{"formula": "CN6O", "sg": "Pnma", "xc": "r²SCAN+D3(BJ)", "lattice parameter along the a axis [Å]": 5.400, "cell parameter along the b axis [Å]": 5.596, "c [Å]": 13.92, "theoretical density [g cm⁻³]": 1.769, "avg. NN distance r_NN [Å]": 1.173, "d_min(N–first shell) [Å]": 1.121, "observed": "a = 5.431, b = 5.797, c = 13.8 Å (150 K, diffraction, on the paper's own axes)"}
{"formula": "Al2CuNi3", "sg": "P4/mmm, tetragonal", "xc": "MACE-MPA-0 (machine-learned potential)", "lowest ω_opt(Γ) (< 0 if imaginary) [cm^-1]": 129.0}
{"formula": "F6InNaTi", "sg": "P312, trigonal", "xc": "r2SCAN", "lowest ω_opt(Γ) (< 0 if imaginary) [cm^-1]": 43.87, "average ε_∞": 2.648, "long-wavelength index of refraction (isotropic average)": 1.627}
{"formula": "InMn4Nb", "sg": "F-43m, cubic", "xc": "r2SCAN", "magnetization M [μB per atom]": 2.27}
{"formula": "Ru3Ta", "sg": "I4/mmm, tetragonal", "xc": "HSE06", "formation energy from the elements [eV atom⁻¹]": -0.18}
{"formula": "Al4S4SeTe", "sg": "Imm2, orthorhombic", "xc": "LDA", "mean atomic volume [Å³/atom]": 23.6}
{"formula": "BeGe2N4Zn", "sg": "I-4, tetragonal", "xc": "BEEF-vdW", "electron effective mass [m_e]": 0.24}
{"formula": "AsIn4PSb2", "sg": "Pmm2, orthorhombic", "case": "under 6 GPa", "xc": "r2SCAN", "remark": "without LO-TO splitting", "highest-frequency Γ mode without LO–TO splitting [cm^-1]": 325}
{"formula": "Si2Sn", "sg": "I-4m2, tetragonal", "case": "under 4 GPa", "xc": "r2SCAN", "mean atomic volume [Å³/atom]": 23.4}
{"formula": "Cl2FOP", "sg": "P2_1/c, monoclinic", "case": "under 2 GPa", "xc": "r²SCAN+D3(BJ)", "remark": "without LO-TO splitting", "highest-frequency Γ mode without LO–TO splitting [cm^-1]": 1329}
{"formula": "P4Sn3", "sg": "P-43m, cubic", "xc": "PBEsol", "mean atomic volume [Å³/atom]": 24.2}
{"formula": "Al5As2InP4", "sg": "P3m1, trigonal", "xc": "GW (G₀W₀@PBEsol)", "calculated band-gap energy [eV]": 1.16}